Simulation summary

When (C6H16O3N2)Cl2·H2O (P1) is measured, the volume is 9.15 Å³/atom (100 K, diffraction). With r2SCAN+rVV10, we obtain for (C6H16O3N2)Cl2·H2O in P1 a volume of 8.8 Å³/atom.

With r2SCAN, we obtain for Al3MgGeN5 in P-421m a volume of 10.9 Å³/atom.